Computed values

r²SCAN run on orthorhombic SrLaPt2Si2 (Imm2) finished: atomic volume = 22 Å³/atom
r²SCAN run on tetragonal Li2SrMg5P2 (P4/nmm) finished: atomic volume = 21 Å³/atom
r2SCAN+rVV10 run on orthorhombic KMnSb (Cmcm) finished: atomic volume = 28 Å³/atom; vs experiment: KMnSb (P4/nmm): volume = 29.00 Å³/atom (diffraction)
optB86b-vdW run on LuBr3 (R-3) finished: atomic volume = 33 Å³/atom
r²SCAN run on Rb3BiS4 (R3c) finished: atomic volume = 34 Å³/atom
r2SCAN+rVV10 run on orthorhombic NaAuSe (Pnma) finished: atomic volume = 24 Å³/atom
r²SCAN run on orthorhombic Ac2Hf3O9 (Pmma) finished: atomic volume = 15 Å³/atom
r2SCAN+rVV10 run on orthorhombic AgAuWSe4 (I222) finished: atomic volume = 26 Å³/atom
r²SCAN run on tetragonal Ba6In4Pb (P4/mmm) finished: atomic volume = 42 Å³/atom
r²SCAN run on hexagonal Fe3Sn2Ge (P6/mmm) finished: atomic volume = 17 Å³/atom
HSE06 run on rhombohedral CsSc(CO3)2 (R-3m) finished: atomic volume = 15 Å³/atom
r2SCAN+rVV10 run on VReO6 (C2) finished: atomic volume = 16 Å³/atom
r2SCAN+rVV10 run on orthorhombic TlF (thallium fluoride) (Cmcm) finished: atomic volume = 22 Å³/atom; vs experiment: TlF (Pma2): volume = 21.63 Å³/atom (diffraction)
r²SCAN run on MgN2 (I4/mmm) finished: atomic volume = 10 Å³/atom
optB86b-vdW run on rhombohedral BiInS3 (R3m) finished: atomic volume = 26 Å³/atom
r2SCAN+rVV10 run on wurtsalt ZnZrN2 (P3m1) finished: atomic volume = 12 Å³/atom
r²SCAN run on rhombohedral LaAg(CO3)2 (R3) finished: atomic volume = 12 Å³/atom
r2SCAN+rVV10 run on tetragonal AgGa3As2Se2 (P-4m2) finished: atomic volume = 24 Å³/atom
r²SCAN run on cubic Nb6CuGe (Pm-3) finished: atomic volume = 17 Å³/atom
r2SCAN+rVV10 run on orthorhombic SrSi2B2O8 (Pnma) finished: atomic volume = 11 Å³/atom; vs experiment: volume = 11.08 Å³/atom (diffraction)
r²SCAN run on monoclinic Na2CaTe2O8 (P2) finished: atomic volume = 16 Å³/atom
r2SCAN+rVV10 run on monoclinic WO(P2O7) (C2/m) finished: atomic volume = 12 Å³/atom
r2SCAN+rVV10 run on Ba2H3Br (P-3m1) finished: atomic volume = 21 Å³/atom; vs experiment: volume = 21.56 Å³/atom (diffraction)
r²SCAN run on orthorhombic V2O5 (vanadium pentoxide) (Cmm2) finished: atomic volume = 13 Å³/atom; vs experiment: V2O5 (Pmmn): volume = 12.65 Å³/atom (diffraction)